formula	symmetry	system	expt.	theory	result
PtSSe	C2/m	+2.4% biaxial strain in the (100) plane, other dimensions held	-	HSE06+D3(BJ)	lowest q = 0 optical phonon frequency ν_opt (minus sign if imaginary) 102.2 1/cm
half-Heusler TaFeSb	F4̄3m	under biaxial strain of +0.8% in the (111) plane	unstrained TaFeSb (F-43m): thermal conductivity = 8.8 W/(m K) (polycrystal, 295 K, laser flash)	DFT-PBEsol	lowest q = 0 optical phonon frequency ν_opt (minus sign if imaginary) 180.2 1/cm; average lattice thermal conductivity at room temperature 27.43 W m⁻¹ K⁻¹; lattice thermal conductivity perpendicular to the c axis at room temperature 27.51 W m⁻¹ K⁻¹; c-axis κ_lat at room temperature 27.28 W m⁻¹ K⁻¹; directionally averaged lattice thermal conductivity at room temperature without isotope scattering 27.65 W m⁻¹ K⁻¹
CdSiF6	Fm-3m	-	-	DFT-r2SCAN	lowest q = 0 optical phonon frequency ν_opt (minus sign if imaginary) -62.46 1/cm; direction-averaged optical dielectric constant 1.903; n_avg (long-wavelength limit, mean over directions) 1.379; linear birefringence (e-ray index minus o-ray index) 0.000
NbCuZn	P6̄m2	keeping the NbIrZn lattice	-	DFT-r2SCAN	lowest q = 0 optical phonon frequency ν_opt (minus sign if imaginary) 84.09 1/cm; e-ph resistivity at room temperature (I ∥ ab) 102.1 μΩ-cm; phonon contribution to the c-axis resistivity at room temperature 27.55 μΩ-cm; electron-phonon coupling constant λ 0.839; electronic mean free path ℓ at room temperature 2.320 nm
CaCsSCl	R3m	-	-	rVV10	lowest q = 0 optical phonon frequency ν_opt (minus sign if imaginary) 74.54 1/cm
Cu₂Bi₂O₂SSe	P4mm	+2.4% axial strain along [001] at fixed cross-section	-	MACE-MPA-0+D3(BJ) (machine-learned potential)	lowest q = 0 optical phonon frequency ν_opt (minus sign if imaginary) 48.48 1/cm
delta′-NbN	-	under biaxial strain of +0.5% in the (112̄0) plane	-	DFT-PBEsol	lowest q = 0 optical phonon frequency ν_opt (minus sign if imaginary) 173.9 1/cm
Cs₂MgZnSTe₂	Cm	-	-	DFT-PBEsol	lowest q = 0 optical phonon frequency ν_opt (minus sign if imaginary) 45.87 1/cm; direction-averaged optical dielectric constant 5.201; n_avg (long-wavelength limit, mean over directions) 2.281
LaPdSi	I4₁md	uniaxial strain ∥ [110]: +0.75%	-	DFT-r2SCAN	lowest q = 0 optical phonon frequency ν_opt (minus sign if imaginary) 72.94 1/cm
YZrCu₂	Fm3̄m	-	-	SevenNet-l3i5 (machine-learned potential)	lowest q = 0 optical phonon frequency ν_opt (minus sign if imaginary) 67.20 1/cm
CaBi₂O₆	P3̄1m	-	-	PET-OMat-S (machine-learned potential)	lowest q = 0 optical phonon frequency ν_opt (minus sign if imaginary) 76.26 1/cm; average lattice thermal conductivity at room temperature 4.888 W m⁻¹ K⁻¹; lattice thermal conductivity perpendicular to the c axis at room temperature 5.959 W m⁻¹ K⁻¹; c-axis κ_lat at room temperature 2.747 W m⁻¹ K⁻¹; directionally averaged lattice thermal conductivity at room temperature without isotope scattering 4.906 W m⁻¹ K⁻¹
FrScS₂	P6₃/mmc	keeping the FrScSe₂ lattice	-	DFT-PBEsol	lowest q = 0 optical phonon frequency ν_opt (minus sign if imaginary) 28.59 1/cm; direction-averaged optical dielectric constant 6.053; n_avg (long-wavelength limit, mean over directions) 2.460; linear birefringence (e-ray index minus o-ray index) -0.169
Lu₂NBi	P4/nmm	keeping the La₂NBi lattice	-	DFT-r2SCAN	lowest q = 0 optical phonon frequency ν_opt (minus sign if imaginary) -51.21 1/cm
alpha-PbO2-type GeO2	Pbcn	+3.6% shear strain between [001] and [010]	-	DFT-r2SCAN	lowest q = 0 optical phonon frequency ν_opt (minus sign if imaginary) 189.5 1/cm
ordered Rb₂Se₀.₅Te₀.₅	R3̄m	-	-	DFT-r2SCAN	lowest q = 0 optical phonon frequency ν_opt (minus sign if imaginary) 34.69 1/cm; average lattice thermal conductivity at room temperature 1.203 W m⁻¹ K⁻¹; lattice thermal conductivity perpendicular to the c axis at room temperature 1.181 W m⁻¹ K⁻¹; c-axis κ_lat at room temperature 1.246 W m⁻¹ K⁻¹; directionally averaged lattice thermal conductivity at room temperature without isotope scattering 1.207 W m⁻¹ K⁻¹
CsRb₂CeCl₆	R3	-	-	MACE-MPA-0 (machine-learned potential)	lowest q = 0 optical phonon frequency ν_opt (minus sign if imaginary) 44.19 1/cm
Li₅NBr₂	Immm	+2.25% shear deformation between [010] and [100]	-	DFT-PBEsol	lowest q = 0 optical phonon frequency ν_opt (minus sign if imaginary) 79.27 1/cm
full-Heusler TiRu₂Sn	-	-	-	SevenNet-l3i5 (machine-learned potential)	lowest q = 0 optical phonon frequency ν_opt (minus sign if imaginary) 110.3 1/cm
Ti2WAl5	Pmmm	-	-	MACE-MPA-0 (machine-learned potential)	lowest q = 0 optical phonon frequency ν_opt (minus sign if imaginary) 126.8 1/cm
Ta₃Cu₂	I4/mmm	-	-	DFT-r2SCAN	lowest q = 0 optical phonon frequency ν_opt (minus sign if imaginary) 98.84 1/cm
Ca2NCl	P63/mmc	-	-	DFT-r2SCAN	lowest q = 0 optical phonon frequency ν_opt (minus sign if imaginary) 66.93 1/cm; average lattice thermal conductivity at room temperature 7.479 W m⁻¹ K⁻¹; lattice thermal conductivity perpendicular to the c axis at room temperature 9.234 W m⁻¹ K⁻¹; c-axis κ_lat at room temperature 3.970 W m⁻¹ K⁻¹; directionally averaged lattice thermal conductivity at room temperature without isotope scattering 7.803 W m⁻¹ K⁻¹
ordered W₀.₅Mo₀.₅S₁.₇₅Se₀.₂₅	P3m1	under biaxial strain of -0.75% in the (0001) plane	-	PET-OMAD-S+D3(BJ) (machine-learned potential)	lowest q = 0 optical phonon frequency ν_opt (minus sign if imaginary) 23.60 1/cm
ordered GaP₀.₄As₀.₄Sb₀.₂	I4̄m2	-	-	GFN1-xTB (tight binding)	lowest q = 0 optical phonon frequency ν_opt (minus sign if imaginary) 30.70 1/cm
NbVW	P4/nmm	-	-	MACE-MPA-0 (machine-learned potential)	lowest q = 0 optical phonon frequency ν_opt (minus sign if imaginary) 59.55 1/cm
NiGaAs	F4̄3m	-	-	DFT-PBEsol	lowest q = 0 optical phonon frequency ν_opt (minus sign if imaginary) 171.6 1/cm; electron-phonon coupling constant λ 0.346; electronic mean free path ℓ at room temperature 8.560 nm
ordered In₀.₄Al₀.₆As₀.₄Sb₀.₆	R3m	keeping the In₂Ga₃As₂Sb₃ lattice	-	DFT-PBEsol	lowest q = 0 optical phonon frequency ν_opt (minus sign if imaginary) 29.49 1/cm
BSi2Bi	I-42d	-	-	SevenNet-0 (machine-learned potential)	lowest q = 0 optical phonon frequency ν_opt (minus sign if imaginary) -84.80 1/cm
IrIn₆	P4/mmm	pressurized to 3 GPa	-	MACE-MPA-0 (machine-learned potential)	lowest q = 0 optical phonon frequency ν_opt (minus sign if imaginary) 40.76 1/cm
Zr₄CdGa	I422	uniaxial strain ∥ [110]: +2%	-	DFT-HSE06	lowest q = 0 optical phonon frequency ν_opt (minus sign if imaginary) 97.78 1/cm
PtTe	R-3m	+1.6% biaxial strain in the (0001) plane, other dimensions held	-	rVV10	lowest q = 0 optical phonon frequency ν_opt (minus sign if imaginary) 76.23 1/cm
ordered In₀.₆Al₀.₄P₀.₂Sb₀.₈	R3m	-	-	DFT-r2SCAN	lowest q = 0 optical phonon frequency ν_opt (minus sign if imaginary) 28.95 1/cm
ordered GeSe₀.₅Te₀.₅	R3m	-	-	rVV10	lowest q = 0 optical phonon frequency ν_opt (minus sign if imaginary) 44.41 1/cm